Simulation summary

SrCoGaO6 (space group P-31m) by PET-OMat-S (machine-learned potential) -> average volume per atom 13.4 Å³ per atom
Ag8Li (space group P-3m1, No. 164), -2.25% [0001] uniaxial strain by DFT (r2SCAN) -> average volume per atom 16.9 Å³ per atom
C7H9N (space group C2/c, No. 15), at p = 3 GPa by r2SCAN+D3(BJ) (remark: doubtful: the cell isn't fully relaxed) -> average volume per atom 7.4 Å³ per atom [measured: C7H9N (C2/c) at ambient pressure: volume = 9.41 Å³/atom (150 K, diffraction)]
LaCo (space group P63/mmc), -1% biaxial strain in the (0001) plane by DFT (LDA) (remark: doubtful) -> average volume per atom 20.5 Å³ per atom